First-principles data

## tetragonal In$_{2}$BiSe (space group P4/mmm)
HSE06 hybrid DFT results
calculated band gap: 0.00 eV

## trigonal B$_{6}$PBi$_{3}$Sb$_{2}$ (space group P3m1)
PET-OMat-S (machine-learned potential) results
energy of formation: 0.60 eV/atom

## orthorhombic Hf$_{3}$FeCu (space group Fmmm)
PET-OMat-S (machine-learned potential) results
bulk modulus: 112 GPa

## cubic Nb$_{2}$MoIr (space group Fm$\bar{3}$m)
SOGGA11 results
bulk modulus: 230 GPa

## orthorhombic Zr$_{3}$CoPd$_{2}$Ge$_{3}$ (space group Amm2), on the lattice of Ti3CoPd2Ge3
TPSS results
density of states within about 0.2 eV of the Fermi level: 0.655 states/eV per atom

## monoclinic KH$_{2}$PO$_{3}$S (space group Cm), +3% biaxial strain in the (001) plane, other dimensions held
DFT (PBEsol) results
remark: without LO-TO splitting
top optical phonon: 2473 cm-1

## monoclinic PtPdGeSi (space group Pm), -1% uniaxial strain along [001]
AM05 results
calculated band gap: 0.00 eV

## orthorhombic Cs$_{2}$AuBi (space group Cmcm), +3% biaxial strain in the (100) plane
HSE06 hybrid DFT results
calculated smallest direct gap: 1.106 eV
energy relative to the unstrained cell: 6.994 meV/atom
mean in-plane stress, positive in tension: 0.753 GPa

## tetragonal Ta$_{5}$AgIn$_{4}$ (space group P4/mmm), at 4 GPa
DFT (PBEsol) results
density of states within about 0.2 eV of the Fermi level: 0.557 states/eV per atom

## orthorhombic Cr$_{3}$W (space group Immm)
r2SCAN meta-GGA results
energy of formation: 0.28 eV/atom

## monoclinic C$_{4}$H$_{3}$Cl$_{2}$NS (space group P2$_{1}$/c), at 1.5 GPa
HSE06+D3(BJ) results
volume: 13.0 Å³/atom
experimental value: C4H3Cl2NS (P21/c) at ambient pressure: volume 15.05 Å³/atom (293 K, diffraction)

## orthorhombic Mg$_{4}$SSe$_{2}$Te (space group C222), P-4m2 order
DFT (PBEsol) results
calculated band gap: 1.87 eV